ordered GaI<sub>0.5</sub>Br<sub>0.5</sub> [No. 12] by HSEsol -> theoretical smallest direct gap 1.076 eV
HfGaIr2 [Fm-3m] by HSE03 -> theoretical band gap 0.00 eV
Xe [Im-3m] by PBEsol -> theoretical smallest direct gap 6.167 eV [measured: Xe (Fm-3m): band gap = 9.3 eV (exciton series limit in absorption and reflection)]
TaSeS [No. 6] by LAK (remark: doubtful: it includes the strain energy of another functional's geometry) -> heat of formation -1.00 eV/atom
Ag<sub>3</sub>GeTe<sub>4</sub> [No. 31] by PBEsol -> heat of formation -0.01 eV/atom
NiCo3Si8 [Cmmm], -1.6% biaxial strain in the (001) plane by PBEsol -> volume 12.3 A^3/atom
TaSnSSe<sub>3</sub> [No. 156] by optB88-vdW (remark: doubtful: it includes the strain energy of another functional's geometry) -> heat of formation -0.64 eV/atom
MnCoTiSi<sub>2</sub> [No. 119] by HSE06 -> theoretical band gap 0.00 eV
AuIn<sub>2</sub> [No. 62], biaxial ε<sub>∥</sub> = +1%, (010) plane by PBEsol (remark: doubtful) -> density of states within about 0.4 eV of the Fermi energy 0.385 states/eV per atom
BaAl<sub>2</sub>Ga<sub>2</sub>O<sub>7</sub> [No. 176], at 3 GPa by PET-OMAD-S (machine-learned potential) -> volume 12.0 A^3/atom
C<sub>20</sub>H<sub>8</sub>Cl<sub>4</sub>N<sub>2</sub> [No. 14], at 1 GPa by HISS -> theoretical band gap 0.93 eV
CaNiO<sub>2</sub> [No. 123] by r2SCAN -> theoretical band gap 1.83 eV
BaSr<sub>2</sub>CdSb<sub>2</sub>O [No. 107] by MACE-MPA-0 (machine-learned potential) -> lowest Γ-point phonon frequency excluding acoustic modes (imaginary reported as negative) -52.53 cm⁻¹
TlAgMnSnBr<sub>6</sub> [No. 146] by MACE-MPA-0 (machine-learned potential) -> heat of formation -0.83 eV/atom
Cs<sub>2</sub>OsCl<sub>2</sub>Br<sub>4</sub> [No. 139] by v2-sregTM -> magnetic moment 0.22 μ_B/atom
ordered W<sub>0.75</sub>Mo<sub>0.25</sub>O<sub>3</sub> [No. 107], +2% (110) biaxial strain, out-of-plane dimension fixed by evGW0@PBEsol -> theoretical smallest direct gap 1.355 eV